Computed values

Pr2Ni2In in P4/mbm by r2SCAN (remark: 4f moments left out) => net magnetic moment μ 0.00 μB/atom
Zr₃AlC₂ MAX phase in P6₃/mmc, hexagonal by PBE => volume per atom 16.0 Å^3/atom
rhombohedral Ga₃AlO₆ in R3, rhombohedral, start: r²SCAN by G₀W₀@r2SCAN => smallest direct quasiparticle gap from G0W0 on top of r2SCAN 6.21 eV, minimum direct gap minus fundamental gap from G0W0 on top of r2SCAN 0.20 eV; vs measured: Al0.5Ga1.5O3 (alloy, monoclinic beta, C2/m): band gap = 5.15 eV (film, XPS energy loss onset)
carbon-doped GaAs with a dopant concentration of 10^19.6 cm⁻³, annealed at 475 °C after growth at 475 °C, an anion share of 0.7 and a hydrogen pressure of 10^−1 bar by r2SCAN (remark: an upper limit) => log₁₀ solid solubility (cm⁻³) 10.00
orthorhombic rubidium lead bromide (RbPbBr₃) in Pnma, orthorhombic by r2SCAN+rVV10 => calculated VBM–CBM gap 2.53 eV
rhombohedral Sr₄CdRe₂O₁₂ in R-3, rhombohedral by r2SCAN => enthalpy of formation -2.44 eV per atom
+1%-strained surface with H₃C–Si(O)(O)–Si–OCH₃ dimers by PBE => strain and steric energy 0.97 eV per dimer, ionization energy (IE) 3.62 eV
Li3TcO5 in P-1 by HSE06 => calculated Eg (direct) 2.93 eV